SnN7H16Se3 (P-1): theory against experiment

### Volume
| source | value | notes |
|---|---|---|
| r2SCAN+rVV10 | 10.65 Å³/atom | calculated |
| lab | 11.04 Å³/atom | 293 K, diffraction |